{"formula": "CsCl", "case": "(110) thin film, approx. thickness 8 Å, Ag instead of the outermost Cs", "xc": "LDA", "mean distance to the nearest neighbour [Å]": 2.972, "height between the outermost atoms [Å]": 5.042, "distance from a replaced site to the nearest atom of the rest of the film [Å]": 2.736}
{"formula": "CoCuGa3", "sg": "P3m1", "case": "(11-20) face, film thickness 4.1 Å", "xc": "PBE", "surface energy [J/m2]": 1.10}
{"formula": "CuSnO2", "sg": "P4mm", "case": "sheet, 2 layers", "xc": "rev-vdW-DF2", "mean distance to the nearest neighbour [Å]": 2.020, "height between the outermost atoms [Å]": 6.062, "mean spacing of the layers [Å]": 4.499}
{"formula": "IrCuAl4", "sg": "I422", "xc": "PBEsol", "lattice constant a [Å]": 6.027, "lattice constant c [Å]": 4.957, "density [g/cm³]": 6.708, "mean distance to the nearest neighbour [Å]": 2.545, "shortest distance between two atoms [Å]": 2.479}
{"formula": "MnZnS2", "sg": "P3m1", "case": "(11-20) face, film thickness 5.8 Å", "xc": "PBEsol", "remark": "not the ground state", "ionization potential [eV]": 4.99}
{"formula": "NiAs-type CrSb", "sg": "P63/mmc", "case": "(10-10) face, film thickness 10.4 Å", "xc": "r2SCAN", "remark": "doubtful: a reported test of magnetic order or of stability may not show what is said of it", "spin polarisation near the Fermi level [%]": 66.57}
{"formula": "vacancy-ordered double perovskite Rb2PtCl6", "case": "neutral missing chlorine atom (VCl), cell size N_atoms = 36", "xc": "PBE", "net spin moment of the cell [μB]": 1, "largest spin moment on one atom [μB]": 0.545}
{"formula": "Cu3NiZn4", "sg": "I4/mmm", "xc": "PET-OMat-S (machine-learned potential)", "shear modulus (Hill average) [GPa]": 38.43, "Young's modulus (Hill average) [GPa]": 104.2, "highest zone-centre vibration of the computed cell [cm⁻¹]": 240.2, "Poisson's ratio (Hill average)": 0.356, "longitudinal speed of sound in a polycrystal [km/s]": 4.533, "transverse speed of sound in a polycrystal [km/s]": 2.146}
{"formula": "Al2Ru", "sg": "Fm-3m", "case": "(1 1 0) face, film thickness 6.1 Å", "xc": "optB88-vdW", "calculated band gap [eV]": 0.00, "expt.": "bulk Al2Ru (Fddd): band gap = 0.3 eV (polycrystal, 95% dense, Arrhenius fit of resistivity above 500 K)"}
{"formula": "ordered In1.5Ga0.5O3", "sg": "R3", "case": "tin substituting for indium (SnIn) (site 2 of 3), site fraction 1/12", "xc": "PBEsol", "lattice constant a [Å]": 5.406, "lattice constant c [Å]": 14.25, "mean distance from the doped site to its 6 nearest neighbours [Å]": 2.118, "change in volume per atom [%]": 0.664}
{"formula": "Ge4Si3C", "sg": "P3m1", "case": "manganese substituting for silicon (MnSi) (site 1 of 3), 8.33% Mn substitution", "xc": "PBEsol", "lattice constant a [Å]": 3.696, "lattice constant c [Å]": 12.70, "mean distance from the doped site to its 4 nearest neighbours [Å]": 2.358, "change in volume per atom [%]": -0.762}
{"formula": "Zr4PtZn", "sg": "C2/m", "case": "(100) surface, 16.3 Å film", "xc": "PBEsol", "surface energy [J/m2]": 2.20}
{"formula": "ordered W0.5Mo0.5Se1.5Te0.5", "sg": "P3m1", "case": "antimony substituting for tellurium (SbTe), site fraction 1/4", "xc": "PBE", "remark": "doubtful", "net spin moment of the cell [μB]": 0.439, "largest spin moment on one atom [μB]": 0.056}
{"formula": "2H-SnS2", "sg": "P-3m1", "case": "freestanding sheet, layer count 3", "xc": "PBE+D3", "calculated band gap [eV]": 1.47, "expt.": "SnS2 (P-3m1): band gap = 2.27 eV (monolayer)"}
{"formula": "Sn2PbS3", "sg": "P-3m1", "case": "(10-10) face, film thickness 14.5 Å", "xc": "HSEsol", "calculated band gap [eV]": 1.17}
{"formula": "Fe2Ni", "sg": "P-3m1", "case": "(10-10) face, film thickness 7.0 Å", "xc": "PBEsol", "density of states within about 0.2 eV of the Fermi level [states/eV per atom]": 0.944, "spin polarisation near the Fermi level [%]": -45.97, "largest spin moment on one atom [μB]": 2.802}
{"formula": "ordered Al0.5Ga1.5O3", "sg": "Cm", "xc": "PBEsol", "lattice constant a [Å]": 12.15, "lattice constant b [Å]": 3.006, "lattice constant c [Å]": 5.775, "density [g/cm³]": 5.390, "mean distance to the nearest neighbour [Å]": 1.857, "β of the conventional cell [°]": 104.0}
{"formula": "RuCoNi", "sg": "P3m1", "case": "(11-20) face, film thickness 3.8 Å", "xc": "vdW-DF-cx", "density of states within about 0.2 eV of the Fermi level [states/eV per atom]": 1.649, "spin polarisation near the Fermi level [%]": -25.23, "largest spin moment on one atom [μB]": 1.694}
{"formula": "TaWMo2", "sg": "Fm-3m", "xc": "PBE", "density of states within about 0.2 eV of the Fermi level [states/eV per atom]": 0.456, "mean Fermi velocity [10⁵ m/s]": 7.283}
{"formula": "B2 CoAl", "xc": "PBEsol", "formation energy [eV/atom]": -0.63, "expt.": "formation enthalpy = -26.4 kcal/mol, or -0.572 eV/atom (298 K)"}
{"formula": "YNbO4", "sg": "P2/c", "xc": "PBEsol", "lattice constant a [Å]": 5.090, "lattice constant b [Å]": 5.394, "lattice constant c [Å]": 5.281}
{"formula": "Cs2SnBr3I3", "sg": "Fmm2", "case": "tellurium substituting for bromine (TeBr) (site 2 of 2), site fraction 1/12", "xc": "PBE+D3(BJ)", "calculated gap between filled and empty levels [eV]": 0.134}
{"formula": "ordered Sn0.5Ge0.5O2", "sg": "Cmmm", "case": "(0 1 0) face, film thickness 6.6 Å", "xc": "HSE06@PBE", "electron affinity [eV]": 6.19}
{"formula": "GaAl2N3", "sg": "Cm", "case": "neutral missing nitrogen atom (VN) (site 2 of 6), cell size N_atoms = 36", "xc": "LDA", "remark": "doubtful: the moment doesn't fit the electron count, so bands are partly filled on this k-mesh", "net spin moment of the cell [μB]": 0.575, "largest spin moment on one atom [μB]": 0.108}